Q: What does PBEsol give for a tetragonal Cs2AsF5(100) slab (I4mm, tetragonal) (9.9 Å thick)?
A: The electron affinity is 1.72 eV.

Task: estimate the PBEsol result for the (001) surface of Ca4Ir (I41/amd) (8.1 Å film).
Answer: surface energy 0.56 J/m²

Q: What does evGW@r²SCAN give for orthorhombic copper germanate (Pmma, orthorhombic) (remark: not the ground state)?
A: The calculated widest gap near the Fermi level is 4.361 eV and the calculated gap between filled and empty levels is 4.361 eV.
Experiment gives it a band gap of 3.5 eV (orthorhombic chain germanate, optical absorption).

Task: estimate the PBEsol result for the (10-10) surface of CrRhAs (P-62m) (5.5 Å film) (remark: not the ground state).
Answer: work function 4.41 eV

Task: estimate the HLE16 result for a trigonal AlInAsSb(11-20) slab (P3m1, trigonal) (6.5 Å thick).
Answer: electron affinity 4.93 eV

Task: estimate the LDA result for a B2 ZnSc(110) slab (9.3 Å thick).
Answer: work function 3.93 eV

Task: estimate the HSE06 result for a trigonal TaCs2Br6(0001) slab (P-3m1, trigonal) (6.3 Å thick) (remark: doubtful: it includes the strain energy of another functional's geometry).
Answer: surface energy 0.02 J/m²

Q: What does r2SCAN give for monoclinic PtNb2 (C2/m, monoclinic)?
A: The volume is 16.9 Å³ per atom.

Task: estimate the r²SCAN+rVV10 result for Si-site Ga in tetragonal NiNbSi (P4/nmm, tetragonal) (1-in-8 replacement).
Answer: density of states within about 0.4 eV of the Fermi level 0.672 states/eV per atom

Q: What does HSEsol give for a cubic OsLaRa2O6(110) slab (Fm-3m, cubic) (12.2 Å thick) (remark: not the ground state)?
A: The magnetic moment is 0.30 μB per atom.

Task: estimate the HSE06 result for monoclinic HfCu2S2Se (C2/m, monoclinic).
Answer: calculated band gap 1.67 eV

Task: estimate the BEEF-vdW result for a monoclinic MoBa3O6(010) slab (C2/m, monoclinic) (12.1 Å thick) (remark: doubtful: the cells may differ in a second way, such as a distortion that only some of them made, so their differences needn't come from the stated change).
Answer: electron affinity 2.68 eV

Q: What does r²SCAN+rVV10 give for a tetragonal CdCoMnSi(110) slab (P4mm, tetragonal) (3.9 Å thick) (remark: doubtful: it includes the strain energy of another functional's geometry)?
A: The surface energy is 1.61 J/m².

Q: What does r²SCAN+D3(BJ)-ATM give for S-site P (site 1 of 3) in monoclinic AlBa2LiS4 (P21/m, monoclinic) (1-in-16 replacement)?
A: The calculated widest gap near the Fermi level is 1.182 eV and the calculated gap between filled and empty levels is 0.827 eV.

Task: estimate the r2SCAN result for RuSi15Ge16 (I-43m).
Answer: lattice constant a 11.08 Å

Task: estimate the PBEsol result for tetragonal Cd2Cs2Br5Cl (I4/mmm, tetragonal).
Answer: shear modulus (Hill average) 14.13 GPa, Young's modulus (Hill average) 36.76 GPa, highest zone-centre vibration of the computed cell 218.2 cm⁻¹, energy of mixing from CsCdCl3 and CsCdBr3 in the Pm-3m structure 2.944 meV/atom, Poisson's ratio (Hill average) 0.301 and longitudinal speed of sound in a polycrystal 3.217 km/s

Task: estimate the PBEsol result for a tetragonal K2RbH2F(100) slab (I4/mmm, tetragonal) (7.9 Å thick).
Answer: surface energy 0.32 J/m²

Task: estimate the HSE06 result for S substituting for I (site 1 of 2) in a sheet of ZrI2 (1 in 24) (remark: doubtful).
Answer: electron affinity 3.67 eV

Task: estimate the r2SCAN result for a cubic Zn2ZrMg(110) slab (Fm-3m, cubic) (16.1 Å thick).
Answer: work function 4.32 eV

Q: What does PBEsol give for tetragonal CrMn2GeN (I4/mcm, tetragonal) (remark: doubtful)?
A: The magnetic moment is 0.19 μB per atom.

Q: What does PET-OMat-S (machine-learned potential) give for Ga substituting for Pt in FePt2Ni9 (P4/mmm) (1 in 8)?
A: The substitution energy is -0.75 eV.

Task: estimate the PBEsol result for a (010) film of K2NaGaAs2 (about 7 Å thick, with Rb for the outermost K).
Answer: electron affinity 1.27 eV

Q: What does HISS give for a tetragonal FeSb2O6(100) slab (P42/mnm, tetragonal) (4.7 Å thick) (remark: doubtful: the result may have an error that comes from the set-up or the analysis)?
A: The largest spin moment on one atom is 3.664 μB.

Q: What does HSE06 give for a tetragonal MnFe2GeN(100) slab (I4/mcm, tetragonal) (5.1 Å thick) (remark: not the ground state; doubtful: it includes the strain energy of another functional's geometry)?
A: The surface energy is 0.86 J/m².